Ca3BN3 [P4/mmm] was studied in r2SCAN, where its volumetric mass density equals 2.82 g cm⁻³, its formation energy with respect to competing phases equals -53 meV per atom and its atomization energy per atom equals 5.10 eV atom⁻¹.
Within Boltzmann equation in r²SCAN+U, with Mg's mass set to 58.7, Mg3WO6 [R-3] (temperature: 300, mass of: Mg, mass: 58.7) is found to have an average lattice thermal conductivity at 300 K (BTE, r2SCAN+U) with the atomic mass of one element changed of 3.13 W/(m K), a maximum directional κ_lat at T = 300 K from the phonon BTE with r²SCAN+U force constants and an artificial mass for one element of 3.27 W/(m K), a κ_lat along the lowest-conductivity axis (T = 300 K, BTE, r²SCAN+U, mass of one atomic species changed) of 2.85 W/(m K), a max/min anisotropy of κ_lat at 300 K from the r2SCAN+U phonon BTE with mass substitution on one element of 1.15, an average κL without isotope scattering at 300 K (r2SCAN+U BTE, one element's mass changed) of 3.14 W/(m K) and a mean relative phonon linewidth at 300 K (BTE, r2SCAN+U, one element's mass changed) of 4.21 %.
Within r2SCAN, Li2Ca2Si5O13 [P-1] is found to have a κ_lat along the a axis at 300 K from the phonon Boltzmann equation in r2SCAN of 2.47 W/(m K), a κph(300 K) parallel to b from the Peierls–Boltzmann equation at the r²SCAN level of 1.69 W/(m K), a κL along c at 300 K (r2SCAN-BTE) of 2.30 W/(m K), a phonon mean free path at 50% cumulative lattice thermal conductivity at 300 K (BTE, r2SCAN) of 12.1 nm, an isotope-pure κph at T = 300 K, averaged over directions (BTE, r2SCAN) of 2.13 W/(m K) and a proportion of heat-carrying phonon scattering due to four-phonon interactions in an r2SCAN BTE calculation at 300 K of 19.0 %.
Within Boltzmann equation in PET-MAD, on a structure that the potential relaxed and DFT didn't, In6Se7 [P2_1/m] (temperature: 300) is found to have a directionally averaged lattice contribution to the thermal conductivity at 300 K (MLFF + BTE) of 0.59 W/(m K), a lattice thermal conductivity (LTC) along the highest-LTC direction, MLFF-based BTE, 300 K of 0.89 W/(m K), a MLIP-BTE phonon thermal conductivity at 300 K, minimised over all directions of 0.40 W/(m K), a max-to-min anisotropy ratio of the phonon thermal conductivity at 300 K from BTE calculations with a machine-learned force field of 2.25, a directionally averaged lattice thermal conductivity κL of the isotopically pure crystal at 300 K from the phonon BTE with an ML potential of 0.59 W/(m K) and an average phonon broadening relative to mode frequency at 300 K from the BTE with a machine-learning force field of 6.20 %.
AgSnF6 [P-1] was studied in HSEsol, where its magnetization M equals 0.00 Bohr magnetons per atom.
Within r2SCAN, LaCoNiAs2 (101) [P4/nmm] (no spin) is found to have a surface formation energy of 1.18 J/m^2.
LaN2 (10-1) [C2/c] was studied in r2SCAN, where its electron work function equals 1.98 eV.
In the lab, Nd3Co13B2 (P6/mmm) shows a saturation moment per atom of 1.156 μB (1.5 K, magnetisation). Within r2SCAN, Nd3Co13B2 [P6/mmm] (remark: 4f moments left out; the magnetic order is undecided) is found to have a magnetization M of 0.95 Bohr magnetons per atom.
Cd5OS4 (101) [I-4m2] was studied in r2SCAN, where its surface formation energy equals 0.56 J/m^2.
Within phonons alone in r²SCAN, at 300 K, KZr4Se8 [R-3m] is found to have an electronic mean free path ℓ at T = 300 K from r²SCAN, with any spin–orbit coupling correction included of 3.7 nm and a ρph(300 K) from r2SCAN with any SOC correction of 122.15 micro-ohm cm.
Within r²SCAN+U, Fe2P2O7 [P-1] is found to have a bulk modulus K of 110 GPa.
The (011) surface of HgTl5Te2 [Pbam] was studied in r2SCAN (remark: perhaps lowered by a distortion), where its surface formation energy equals 0.22 J/m^2.
Within r2SCAN, ZrNb2C3 [P-3m1] (spin-orbit: if heavy) is found to have a r2SCAN square-wire resistivity ρ (w = 8 nm, T = 300 K, any SOC correction included) of 41.5 micro-ohm cm.
Within r²SCAN+rVV10, In3GaSb4 [P-43m] is found to have a lattice thermal conductivity along the most conductive direction at 300 K (BTE, r2SCAN) of 11.83 W/(m K).
Within TASK, ScInS3 [Cmc21] is found to have a computed electronic band gap of 2.70 eV.
Within r2SCAN, Zn3InAlO6 [R3m] is found to have a κ_lat along the a axis at 300 K from the phonon Boltzmann equation in r2SCAN of 30.58 W/(m K), a κph(300 K) parallel to b from the Peierls–Boltzmann equation at the r²SCAN level of 30.58 W/(m K), a κL along c at 300 K (r2SCAN-BTE) of 14.87 W/(m K), a phonon mean free path at 50% cumulative lattice thermal conductivity at 300 K (BTE, r2SCAN) of 127.1 nm, an isotope-pure κph at T = 300 K, averaged over directions (BTE, r2SCAN) of 26.54 W/(m K) and a proportion of heat-carrying phonon scattering due to four-phonon interactions in an r2SCAN BTE calculation at 300 K of 7.0 %.